{"formula": "AlNb₅Ru₇Ti", "sg": "#38", "case": "+3% [010] uniaxial strain, lateral dimensions fixed", "xc": "PET-OMAD-S (machine-learned potential)", "energy relative to the unstrained structure [meV atom⁻¹]": 13.66, "uniaxial stress σ (positive in tension) [GPa]": 9.409}
{"formula": "gamma-Si3N4", "sg": "Fd-3m", "case": "+1% biaxial strain in the (001) plane", "measured": "unstrained Si3N4 (cubic spinel, Fd-3m): band gap = 4.8 eV (powder, soft X-ray absorption and emission spectroscopy)", "xc": "r2SCAN", "theoretical minimum direct energy gap [eV]": 3.697}
{"formula": "Li₇O₆Ta", "sg": "#146", "case": "+4.5% [0001] uniaxial strain, lateral dimensions fixed", "xc": "LDA", "energy relative to the unstrained structure [meV atom⁻¹]": 9.816, "uniaxial stress σ (positive in tension) [GPa]": 8.083}
{"formula": "NiAs-type PtSn", "sg": "#194", "measured": "formation enthalpy = -117 kJ/mol (give or take 0.022, at 298 K, by direct calorimetry)", "xc": "PBEsol", "E_f [eV atom⁻¹]": -0.60}
{"formula": "Ba₃O₉SnTi₂", "sg": "#65", "xc": "PBE+U", "theoretical electronic band gap [eV]": 2.59}
{"formula": "manganese sulfide", "sg": "#166", "measured": "MnS (α, Fm-3m): ordered moment = 5 μB (for Mn, low temperature, neutron diffraction)", "xc": "revTPSS", "largest local spin magnetic moment μ_spin [μB]": 4.170}
{"formula": "Ge₃N₁₆Si₉", "sg": "#1", "case": "-0.5% biaxial strain parallel to (100)", "xc": "PBE", "remark": "without LO-TO splitting", "top zone-centre optical mode [cm^-1]": 1001}
{"formula": "LiNaSe₂", "sg": "#156", "xc": "PBE+D3(BJ)-ATM", "harmonic mean of the directional hole effective masses [m_0]": 0.929}
{"formula": "wurtzite indium arsenide", "sg": "#186", "xc": "PET-MAD-S 1.6+D3(BJ) (machine-learned potential)", "lowest Γ-point phonon frequency excluding acoustic modes (imaginary reported as negative) [cm^-1]": 46.67}
{"formula": "MoS₈TaW₂", "sg": "#25", "case": "-1% strain applied along the [100] axis", "xc": "GFN1-xTB (tight binding)", "density of states within about 0.4 eV of the Fermi energy [states/eV per atom]": 0.368, "energy relative to the unstrained structure [meV atom⁻¹]": 0.926, "uniaxial stress σ (positive in tension) [GPa]": -1.868}
{"formula": "PbGePBr", "sg": "Pmn21", "case": "+2% biaxial strain in the (010) plane", "xc": "LDA", "theoretical minimum direct energy gap [eV]": 0.912}
{"formula": "In4Sn3Pb", "sg": "I-42m", "xc": "PBEsol", "average volume per atom [Å³ per atom]": 27.1}
{"formula": "delta-Al₃Pd₂", "case": "biaxially strained by +3% in the (112̄0) plane, cell otherwise fixed", "xc": "PBE", "density of states within about 0.2 eV of the Fermi energy [states/eV per atom]": 0.243}
{"formula": "FeOCl-type zirconium nitride chloride", "measured": "ZrNCl (R-3m): volume = 17.29 Å³/atom (diffraction)", "xc": "vdW-DF2", "average volume per atom [Å³ per atom]": 21.0}
{"formula": "wurtzite silicon carbide", "measured": "volume = 10.34 Å³/atom (diffraction)", "xc": "PBE", "average volume per atom [Å³ per atom]": 10.5}
{"formula": "MgCdZn2Te4", "sg": "Cm", "case": "+0.75% biaxial strain in the (001) plane", "xc": "LDA", "theoretical electronic band gap [eV]": 1.23}
{"formula": "CuNbO3", "sg": "R3c", "xc": "PBEsol", "E_f [eV atom⁻¹]": -1.95}
{"formula": "AlB₇N₈", "sg": "#44", "case": "at p = 6 GPa", "xc": "PBE+D3(BJ)", "longest B–neighbour distance in the first coordination sphere [Å]": 1.506, "volumetric strain [%]": -11.11}
{"formula": "Se₂SnTe₂Ti", "case": "nanosheet", "xc": "rVV10", "density of states within about 0.2 eV of the Fermi energy [states/eV per atom]": 0.278}
{"formula": "Ba₂CuSe₃", "sg": "#174", "case": "at p = 3 GPa", "xc": "PET-MAD-S 1.6 (machine-learned potential)", "average volume per atom [Å³ per atom]": 35.2}
{"formula": "titanium nitride", "case": "+2% strain applied along the [001] axis", "xc": "MEAM (force field)", "energy relative to the unstrained structure [meV atom⁻¹]": 6.716, "uniaxial stress σ (positive in tension) [GPa]": 10.97}
{"formula": "TiMoN", "sg": "I41md", "xc": "PBE", "E_f [eV atom⁻¹]": -0.83}
{"formula": "As₂CsF₁₂K", "sg": "#2", "xc": "PBEsol", "E_f [eV atom⁻¹]": -2.47}
{"formula": "STe₃W₂", "case": "nanosheet, +1.5% in-plane biaxial strain", "xc": "PBEsol", "remark": "doubtful", "ionisation energy [eV]": 5.18}